compound	symmetry	functional	atomic volume [Å³ per atom]	measured
GeP2	Pa-3, #205	PBEsol	17	-
Sr3N2	P-3m1	PBEsol	24	-
InGa2AuAs4	Pmm2	PBEsol	24	-
alpha-GeS	-	r²SCAN+rVV10	21	volume 20.54 Å³/atom (diffraction)